Calculated properties

Crystal & Space group & System & Functional & Remark & Result & experiment \\
\hline
ordered MgMnSi$_{0.75}$Ge$_{0.25}$ & I4mm, No. 107 & - & HSE06 hybrid DFT & not the ground state & net magnetic moment μ 1.36 μB per atom & - \\
Y$_{2}$Co$_{2}$RhPb & C2/m, No. 12 & - & LDA (VWN) & - & net magnetic moment μ 0.07 μB per atom & - \\
InTiAl2Sb4 & I-4 & - & vdW-DF2 & - & near-E$_{F}$ spin polarization 93.44 %; maximum atom-resolved spin moment 0.796 Bohr magnetons & - \\
Cs$_{2}$MoF$_{5}$ & P4/mmm, No. 123 & - & DFT-LDA & not the ground state & maximum atom-resolved spin moment 2.519 Bohr magnetons & - \\
InGaAlN$_{3}$ & Cm, No. 8 & - & PBEsol on HSE06 bands + spin-orbit coupling & - & spherically averaged electron mobility μ$_{n}$ (300 K) 1015 cm2/V·s; average electron mobility μ$_{e}$ parallel to the strain plane at 300 K 1020 cm2/V·s; mobility of electrons along the normal to the strained plane at T = 300 K 1005 cm2/V·s; directionally averaged hole mobility at 300 K 41.80 cm2/V·s; average hole mobility in the strained plane at 300 K 11.52 cm2/V·s; μ$_{h}$,⊥ (⊥ to strained plane, T = 300 K) 102.4 cm2/V·s & - \\
IrCu$_{2}$Al & F$\bar{4}$3m, No. 216 & - & PET-OMat-S (machine-learned potential) & - & c$_{11}$ 171.3 GPa; c$_{12}$ 182.3 GPa; c$_{44}$ 103.5 GPa & - \\
CuTlTe2 & I-42d & -1.5% biaxial strain in the (001) plane, other dimensions held & PET-MAD-S 1.6 (machine-learned potential) & - & lowest optical-branch frequency at the BZ center (negative for an imaginary mode) 40.86 cm^-1 & - \\
wolframite InTaO4 & P2/c & - & DFT-LDA & - & cell volume per atom 11.8 Å³ per atom & volume 11.98 Å³/atom (diffraction) \\